Simulation summary

HgPbSe [P3m1] by r²SCAN => elastic constant C33 18.24 GPa, elastic constant C44 9.00 GPa, Poisson's ratio (Hill average) 0.325, longitudinal speed of sound in a polycrystal 1.915 km/s, transverse speed of sound in a polycrystal 0.976 km/s, elastic Debye temperature 103.5 K
LaPtN [P4₂/mmc] by GGA-PBEsol => density of states within about 0.2 eV of the Fermi level 0.505 states/eV per atom, shear modulus (Hill average) 41.34 GPa, Young's modulus (Hill average) 112.9 GPa, elastic constant C11 255.8 GPa, elastic constant C12 185.8 GPa, elastic constant C13 78.62 GPa
BaSr₄N₂Te₂ [C2/m] by PBEsol0 => bulk modulus 33 GPa
SrCuAgGeS3Se [P1], at 4 GPa by PET-OMAD-S (machine-learned potential) => volume 19.7 Å³/atom
Ir2PtAl4 [R-3m] by GGA-PBEsol => bulk modulus 192 GPa
ordered Hg₀.₂Zn₀.₈Te [I4̄m2] by GGA-PBEsol => bulk modulus 48 GPa
WRu₂Cu [Pmmm] by GGA-PBEsol => phonon-limited resistivity at 300 K 19.3 μΩ cm
CuCoZnGa [F-43m] by HSE => volume 13.1 Å³/atom
NbO [Pm-3m] by rMS-RPBEl => density of states within about 0.2 eV of the Fermi level 0.349 states/eV per atom
KAlS3 [Cmc21], on the lattice of KTlS3 by GGA-PBEsol (remark: doubtful) => mean electronic relative permittivity 7.390, long-wavelength refractive index (mean over directions) 2.719
LuScAs₂O₈ [I4̄m2], under +1.5% shear between [001] and [100] by HSE => theoretical smallest direct gap 5.950 eV
Ba₂MgS₂Br₂ [I4/mmm] by r²SCAN => lowest optical phonon at the zone centre (negative if imaginary) 53.26 cm⁻¹, mean electronic relative permittivity 3.957, long-wavelength refractive index (mean over directions) 1.989, birefringence (extraordinary less ordinary index) -0.024
15R-ZnS, ε_[11̄00] = -3%, uniaxial by HSE => theoretical smallest direct gap 3.349 eV; vs measured: unstrained ZnS (sphalerite, F-43m): band gap = 3.54 eV (298 K)
Ga₂AlP₂As [I4̄m2], -0.75% (001) biaxial strain by r²SCAN-L => volume 21.0 Å³/atom
ordered ZrS₀.₅Se₀.₅Te [P3m1], ε_[112̄0] = +1%, uniaxial by rVV10 => density of states within about 0.2 eV of the Fermi level 0.225 states/eV per atom, energy relative to the unstrained cell 0.621 meV/atom, uniaxial stress, positive in tension 0.750 GPa
OsRuAs₄ [P2/m] by DFT-LDA => volume 16.4 Å³/atom
ordered RhZn₂Ge₀.₅Si₀.₅ [P6̄m2] by MACE-MPA-0 (machine-learned potential) => shear modulus (Hill average) 43.41 GPa, Young's modulus (Hill average) 117.2 GPa, elastic constant C11 215.5 GPa, elastic constant C12 149.8 GPa, elastic constant C13 70.15 GPa, elastic constant C33 185.6 GPa
MgZrIrCo [F4̄3m], -1.5% (110) biaxial strain by PBEsol+DMFT => theoretical band gap 0.00 eV
YHf₂Rh₃ [P4/mmm] by GGA-PBEsol (remark: without LO-TO splitting) => top optical phonon 171 cm-1
white tin (Sn), ε_[110] = -3%, uniaxial by TPSS => theoretical band gap 0.00 eV; vs measured: unstrained Sn (I41/amd): band gap = 0 eV (a metal, no gap)
TaZrMoS₆ [P3m1] by PBEsol+DMFT => largest lasting moment of a d shell in the paramagnet 0.050 μB, largest instantaneous moment of a d shell 1.768 μB, mass enhancement of the quasiparticles 1.014
orthorhombic Cd₂SnO₄, -1.2% (100) biaxial strain by HSE => lowest optical phonon at the zone centre (negative if imaginary) 77.39 cm⁻¹
Rb₂VI₃F [Immm] by r²SCAN => largest spin moment on one atom 2.436 μB
MoVAl6 [P4/mmm] by DFT-LDA => volume 14.3 Å³/atom